DFT-PBEsol gives the neutral Ge vacancy (VGe) in Sn₄GeSi₃ (space group P1, no. 1) (32-atom cell) an average DOS within approximately ±0.4 eV of the Fermi level of 0.206 states/eV per atom. hybrid DFT (HSE06) predicts that the (100) ruthenium diboride surface (space group Pmmn, no. 59) (18.5 Å film) has a calculated band gap of 0.0 eV. In the lab, bulk RuB2 (Pmmn) shows a band gap of 0 eV (a metal, no gap). r²SCAN+rVV10 gives neutral antisite Cu on the Sn sublattice (CuSn) (site 1 of 2) in Ag-Cu-Ni-Sn compound Ag₂Cu₃NiSn₂ (space group Pmm2, no. 25) (32-atom cell) an average DOS within approximately ±0.4 eV of the Fermi level of 0.367 states/eV per atom. DFT (LDA) predicts that a (112̄0)-oriented surface of zirconium nitride (Zr₃N₂) (space group R3m, no. 160) (6.4 Å film) has a calculated band gap of 0.0 eV. PET-OMat-S (machine-learned potential) predicts that vanadium tungsten oxide (V₆WO₁₂) (space group R3̄, no. 148) has a VRH shear modulus G of 75.23 GPa, a Young's modulus (Voigt–Reuss–Hill average) of 198.2 GPa, a second-order elastic constant C11 of 278.6 GPa, a second-order elastic constant C12 of 147.5 GPa, a second-order elastic constant C13 of 112.5 GPa and a second-order elastic constant C33 of 324.0 GPa. DFT-PBEsol predicts that magnesium lanthanum niobium oxide (MgLa₂NbO₆) (space group R3̄, no. 148) has a bulk modulus B0 of 158 GPa. rev-vdW-DF2 gives a 2D sheet of tin platinum sulfide (Sn₄PtS₁₀) (space group C2/m, no. 12) (1 layer) a hole eff. mass (directional harmonic avg.) of 0.723 m_e. SevenNet-l3i5 (machine-learned potential) predicts that cadmium strontium calcium oxide (CdSr₃CaO₅) (space group Cm, no. 8) has a bulk modulus B0 of 87 GPa. MS0 gives a (001)-oriented surface of calcium scandium oxide (Ca₂ScO₃) (space group Immm, no. 71) (19.7 Å film) an average DOS within approximately ±0.2 eV of the Fermi level of 0.289 states/eV per atom. PET-OMat-S (machine-learned potential) gives the Ta-V-Nb compound Ta₉V₃Nb₂ (space group P1, no. 1) a formation energy per atom of 0.0 eV atom⁻¹. r²SCAN+rVV10 predicts that Bi substituting for Si in Sr2ZnSi2O7 (space group P-421m) (1 in 8) has a net spin magnetization integrated over the cell of 1 μB and a highest spin magnetic moment among all atomic sites of 0.371 μB. DFT-PBEsol gives calcium copper oxychloride (space group I4/mmm, no. 139) a formation energy per atom of -2.1 eV atom⁻¹. DFT-PBEsol predicts that the (11-20) surface of In2Ga2PSb3 (space group R-3m) (7.9 Å film) (remark: doubtful) has an average DOS within approximately ±0.2 eV of the Fermi level of 0.336 states/eV per atom. HISS predicts that Ba3CaRu2O9 (space group P63/mmc) (remark: not the ground state) has a calculated max. energy gap near EF of 1.857 eV, a calculated energy gap between occupied and unoccupied states of 1.857 eV and a highest spin magnetic moment among all atomic sites of 1.232 μB. DFT (r2SCAN) gives a (001)-oriented surface of barium tin oxide (BaSn₂O₃) (space group Imma, no. 74) (10.3 Å film) an electron affinity of 3.1 eV. DFT (r2SCAN) predicts that the La-Cu-In compound LaCuIn (space group P6̄2m, no. 189) has a formation energy per atom of -0.5 eV atom⁻¹. DFT (r2SCAN) gives a (112̄0)-oriented surface of Rh-Co compound Rh₄Co (space group R3̄m, no. 166) (7.9 Å film) a surface energy σ of 2.5 J m⁻². rVV10 gives Sb substituting for S (SbS) (site 3 of 7) in P₂S₇ (space group P1̄, no. 2) (1 in 28) a calculated energy gap between occupied and unoccupied states of 0.468 eV. DFT-PBEsol predicts that the (11-20) surface of EuAl2Ge2 (space group P-3m1) (4.2 Å film) (remark: doubtful) has an average DOS within approximately ±0.2 eV of the Fermi level of 1.093 states/eV per atom. PBEsol+D3(BJ) predicts that a (110)-oriented surface of bismuth indium telluride (Bi₃InTe₆) (space group Cmc2₁, no. 36) (9.6 Å film) has an electron affinity of 4.6 eV. SOGGA predicts that the Hf-Rh-Cu-Zn compound HfRhCuZn (space group F4̄3m, no. 216) (remark: doubtful: it includes the strain energy of another functional's geometry) has a formation energy per atom of -0.4 eV atom⁻¹. MEAM (force field) gives a (112̄0)-oriented surface of Co-Ni compound CoNi (space group P6̄m2, no. 187) (6.1 Å film) a surface energy σ of 2.0 J m⁻². DFT-PBEsol gives the neutral N vacancy (VN) (site 3 of 3) in PbN₃Cl (space group P2₁/m, no. 11) (40-atom cell, from the pure elements) (remark: doubtful) an energy of formation of 0.4 eV. MACE-MPA-0 (machine-learned potential) predicts that a (110)-oriented surface of Ta-Au-Al compound Ta₂AuAl (space group P4/mmm, no. 123) (6.0 Å film) has a surface energy σ of 2.0 J m⁻².